Calculated properties

## triclinic HgVO3 (space group P-1)
TASK results
mean electron mass: 1.40 m_e

## orthorhombic BaCuMnSe3 (space group Cmcm)
PBEsol+DMFT results
calculated band gap: 0.00 eV

## 1T-TiS2 (space group P-3m1), Sb substituting for S, 1 in 18
optB88-vdW results
remark: doubtful: it includes the strain energy of another functional's geometry
substitution energy: 2.27 eV

## La6Ag5Al, slab cut parallel to the (010) plane, about 8 Å thick ({110} on the underlying cubic axes)
PBEsol+D3(BJ) results
calculated band gap: 0.00 eV

## titanium orthosilicate, slab cut parallel to the (010) plane, about 9 Å thick (on the ordered crystal's own axes), with S for the outermost O
HSE results
calculated smallest direct gap: 1.748 eV

## (10-10) hexagonal K2HfH6 surface (space group P-62m), 10.9 Å film
revTPSS results
ionization energy: 4.17 eV

## rhombohedral MgCd4S3Se2 (space group R3m)
HISS results
calculated smallest direct gap: 2.136 eV

## tetragonal Ag3In (space group I4/mmm)
PET-MAD-S 1.6 (machine-learned potential) results
volume: 18.4 Å³/atom
measured: Ag3In (Pm-3m): volume 17.79 Å³/atom (diffraction)

## triclinic K2PbSSe (space group P-1), neutral sulfur vacancy defect, 30-atom cell, from the pure elements
HSE results
defect formation energy: 2.39 eV

## YClBr2 (space group C2/m)
PET-MAD-S 1.6+D3(BJ) (machine-learned potential) results
bulk modulus: 10 GPa

## tetragonal Ca2Cu3InGa4 (space group P-4m2), indium-site germanium, 1 in 4
r²SCAN results
density of states within about 0.4 eV of the Fermi level: 0.355 states/eV per atom

## (0 1 0) orthorhombic BeZnSe2 surface (space group Pmn21), 7.6 Å film
HSE results
surface energy: 0.39 J/m2